- tetragonal TiNiPd2 (space group P4/mmm), at 9 GPa: HSE06 average volume per atom 13 Å3/atom
- rutile SnO2, -0.75% biaxial strain in the (100) plane: PBEsol average volume per atom 12 Å3/atom; vs experimental value: unstrained SnO2 (P42/mnm): volume = 11.92 Å³/atom (diffraction)